Calculated properties

According to DFT-r2SCAN, La2Rh2Pd2BiSbAs2 [#11] (superlattice with a 2 + 2 repeat) has a V/N of 21 Å^3/atom.
At the r2SCAN+D3(BJ) level, NbMoS4 [R3m] (1 + 1 superlattice) shows a V/N of 18 Å^3/atom.
At the SG4 level, ScInTeSe [Pm] (1 + 1 superlattice) shows a V/N of 26 Å^3/atom.
According to DFT-r2SCAN, YLuBi2O8 [#2] (superlattice with a 2 + 2 repeat) has a V/N of 13 Å^3/atom.
At the MACE-MPA-0 (machine-learned potential) level, MoP [#194] shows a V/N of 14 Å^3/atom. When MoP (P-6m2) is measured, the volume is 14.35 Å³/atom (diffraction).
According to rigid-ion Morse (force field), rutile-type ZrO2 has a V/N of 13 Å^3/atom. As measured, ZrO2 (P21/c) has a volume of 11.74 Å³/atom (diffraction).
At the DFT-PBEsol level, CdRu2P [Cmcm] shows a V/N of 15 Å^3/atom.
At the DFT-r2SCAN level, TmPtSb [#216] shows a V/N of 24 Å^3/atom.
According to rigid-ion Morse (force field), SnGeO4 [#51] (superlattice with a 2 + 2 repeat) has a V/N of 12 Å^3/atom.
At the SevenNet-l3i5 (machine-learned potential) level, LaYAl2O6 [#123] (superlattice with a 1 + 1 repeat) shows a V/N of 11 Å^3/atom.
At the DFT-PBEsol level, MgCN2 [#166] shows a V/N of 11 Å^3/atom.
At the r2SCAN+SOC level, MgCdY6Al4 [#123] (superlattice with a 2 + 2 repeat) shows a V/N of 24 Å^3/atom.
At the DFT-PBEsol level, Zr8Rh2FeNi [#89] (superlattice with a 1 + 1 repeat) shows a V/N of 19 Å^3/atom.
At the DFT-r2SCAN level, Ca6S5 [#12] shows a V/N of 25 Å^3/atom.
According to PET-MAD-S 1.6 (machine-learned potential), Pb2Sn4S4TeSe [Cm] (1 + 1 superlattice) has a V/N of 29 Å^3/atom.
According to vdW-DF3-opt1, LaAgIn3 [I4mm] has a V/N of 25 Å^3/atom.